First-principles data

## Li7Ni2N3 (P6/mmm)
r2SCAN results
largest atom-resolved magnetic moment: 0.70 Bohr magnetons
saturation magnetic polarisation Js: 0.00 T
FM stabilisation energy against the most favourable competing order: -24 meV per magnetic atom

## Mn2ZrN2 (C2/m)
r²SCAN+rVV10 results
largest atom-resolved magnetic moment: 3.52 Bohr magnetons
saturation magnetic polarisation Js: 0.00 T
Fermi-level spin polarization magnitude: 0.0 %
FM stabilisation energy against the most favourable competing order: -226 meV per magnetic atom

## BaMn(TeO₃)₂ (R3̄, rhombohedral)
r²SCAN+U results
largest atom-resolved magnetic moment: 4.34 Bohr magnetons
saturation magnetic polarisation Js: 0.00 T
FM stabilisation energy against the most favourable competing order: -1 meV per magnetic atom

## Mn(SeO₃)₂ (P2₁/c, monoclinic)
r²SCAN+U results
largest atom-resolved magnetic moment: 2.62 Bohr magnetons
saturation magnetic polarisation Js: 0.28 T
FM stabilisation energy against the most favourable competing order: 3 meV per magnetic atom

## Heusler Co₂HfGa
r2SCAN results
largest atom-resolved magnetic moment: 1.21 Bohr magnetons
saturation magnetic polarisation Js: 0.00 T
Fermi-level spin polarization magnitude: 0.0 %
FM stabilisation energy against the most favourable competing order: -54 meV per magnetic atom
measured: saturation moment per atom 0.15 μB

## CaMnTc₂O₆ (Pmc2₁, orthorhombic)
r²SCAN+U results
largest atom-resolved magnetic moment: 4.21 Bohr magnetons
saturation magnetic polarisation Js: 0.00 T
FM stabilisation energy against the most favourable competing order: -173 meV per magnetic atom

## CsCrCl3 (C2/c)
r2SCAN results
largest atom-resolved magnetic moment: 3.39 Bohr magnetons
saturation magnetic polarisation Js: 0.00 T
FM stabilisation energy against the most favourable competing order: -48 meV per magnetic atom
measured: CsCrCl3 (phase not stated): ordered moment 3.2 μB (for Cr, neutron diffraction)

## Ti₂NbO₃ (P6̄2m, hexagonal)
r2SCAN results
largest atom-resolved magnetic moment: 0.33 Bohr magnetons
saturation magnetic polarisation Js: 0.00 T
Fermi-level spin polarization magnitude: 0.0 %
FM stabilisation energy against the most favourable competing order: -5 meV per magnetic atom

## Ba₂Mn₂BiSb₃ (Imm2, orthorhombic)
r²SCAN+rVV10 results
largest atom-resolved magnetic moment: 4.19 Bohr magnetons
saturation magnetic polarisation Js: 0.00 T
FM stabilisation energy against the most favourable competing order: -300.5 meV per magnetic atom

## FeAlF₅ (C2/c, monoclinic)
r²SCAN+U results
largest atom-resolved magnetic moment: 3.42 Bohr magnetons
saturation magnetic polarisation Js: 0.00 T
FM stabilisation energy against the most favourable competing order: -1 meV per magnetic atom

## V3AsCl3 (R-3m)
r2SCAN results
largest atom-resolved magnetic moment: 2.50 Bohr magnetons
saturation magnetic polarisation Js: 0.00 T
FM stabilisation energy against the most favourable competing order: -104.8 meV per magnetic atom

## EuIrSb (Pnma, orthorhombic)
r2SCAN results
largest atom-resolved magnetic moment: 6.69 Bohr magnetons
saturation magnetic polarisation Js: 0.00 T
Fermi-level spin polarization magnitude: 0.0 %
FM stabilisation energy against the most favourable competing order: -2 meV per magnetic atom